At the MACE-MPA-0+D3(BJ) (machine-learned potential) level, SnGeSe4 [P-421m] (remark: without LO-TO splitting) shows a highest-frequency Γ mode without LO–TO splitting of 187 1/cm. At the WC level, alumotantite (aluminium tantalate) shows a calculated energy band gap of 3.32 eV. According to PBE+D3(BJ), monoclinic ZrPtS4 [P2/m] ((100) plane strained biaxially by -2%) has an atomic volume of 19.2 Å^3/atom. According to rev-vdW-DF2, monoclinic In7GaTe4Se4 [Pm] (+2% axial strain along [100] at fixed cross-section) has a strain energy Es of 2.102 meV/atom and a longitudinal stress in uniaxial tension (+) or compression (−) of 1.058 GPa. According to GGA-PBEsol, monoclinic Hf3NbAlSi3 [Pm] has a density of states N(E) averaged over approximately EF ± 0.2 eV of 0.250 states/eV per atom. According to GGA-PBEsol, InAl5P6 [Pmm2] (on the lattice of InAl5As6) has a shear sound speed (polycrystalline) of 4.010 km s⁻¹ and an elastic-constant Debye temperature TD of 458.4 K. According to LAK, NiAs-type nickel monotelluride [P63/mmc] has a calculated energy band gap of 0.00 eV. At the rigid-ion Morse (force field) level, brookite titania [Pbca] ((010) plane strained biaxially by +0.8%) shows an atomic volume of 10.9 Å^3/atom. Measurements on unstrained TiO2 (Pbca) find a volume of 10.72 Å³/atom (diffraction). According to GGA-PBE, Ga5P2As2Sb [R3m] (on the lattice of In5P2As2Sb) has a mean NN distance of 2.622 Å and an average of the 4 shortest interatomic distances from the Ga site of 2.681 Å. At the RPBE level, monoclinic BaMgF2Cl2 [Cm] shows a me* of 0.47 m_e. According to r²SCAN, tetragonal lanthanum copper oxysulfide [P4/nmm] has an atomic volume of 16.9 Å^3/atom. Experiment gives it a volume of 17.00 Å³/atom (diffraction). At the SevenNet-0+D3(BJ) (machine-learned potential) level, orthorhombic ZrSi2O6 [C222] (pressure: 4 GPa) shows an atomic volume of 16.7 Å^3/atom.